Simulation summary

We ran SG4 on orthorhombic magnesium metasilicate perovskite and found that its bulk modulus B is 244 GPa. In the lab, it shows a bulk modulus of 253 GPa (bridgmanite, X-ray diffraction).

When C4H5N3O2 (space group P1) (at 3 GPa) is calculated with r2SCAN+D3(BJ), the cell length a is 3.528 Å, the lattice parameter b is 5.441 Å, the unit cell dimension c is 6.112 Å, the density is 1.853 g/cm^3, the average nearest-neighbor distance is 1.169 Å and the minimum distance from H to its nearest neighbors is 1.076 Å. Experimentally, C4H5N3O2 (P1) has a = 3.898, b = 5.723, c = 6.267 Å (single crystal, 104.8 K, single-crystal X-ray diffraction, on the paper's own axes).

We ran DFT-PBEsol on PrVOSe2 (space group C2/m) ((001) biaxial strain, ε∥ = -1.5%, ε⊥ = 0) and found that its DOS near EF (about ±0.2 eV) is 1.754 states/eV per atom, its spin polarisation near the Fermi level is 97.23 %, its max. atomic spin moment ms is 1.881 μB, its strain-induced change in total energy is 6.503 meV per atom and its average in-plane stress (tensile positive) is -3.834 GPa.

We ran DFT-HSE06 on LaYO3 (lanthanum yttriate) (space group Imma) ((100) plane strained biaxially by -1%) and found that its computed band-gap energy is 5.39 eV.